- La4O4Se3 in Amm2: DFT-PBE G 30 GPa, Young's modulus 80 GPa
- La3Au4Sn4 in Immm: DFT-r2SCAN G 39.9 GPa, Young's modulus 103 GPa
- KAl(BO3)F in P321: DFT-r2SCAN G 26 GPa, Young's modulus 64 GPa
- Lu2(CN2)3 in R32: r2SCAN+rVV10 G 28 GPa, Young's modulus 76 GPa
- Zn2As2O7 in C2/m: r2SCAN+rVV10 G 37 GPa, Young's modulus 102 GPa
- NaIO4 in P-1: DFT-PBE G 4.4 GPa, Young's modulus 10 GPa
- perovskite BaSnO3: DFT-PBE G 88.7 GPa, Young's modulus 218 GPa [experimental value: shear modulus = 99.9 GPa (ceramic, 298 K, 95% dense), Young's modulus = 244 GPa (powder, ultrasonic pulse-echo)]
- MnAlSb2O6 in P1: r2SCAN+rVV10 G 29 GPa, Young's modulus 71 GPa
- SrPtSb-type BaPtAs: DFT-r2SCAN G 31 GPa, Young's modulus 81 GPa
- AgAu in R-3m: DFT-r2SCAN G 27 GPa, Young's modulus 75 GPa
- LaCo2B2 in I4/mmm: DFT-PBE G 82.6 GPa, Young's modulus 206 GPa
- Ce2AuN2Br in P21/m: DFT-r2SCAN G 36 GPa, Young's modulus 93 GPa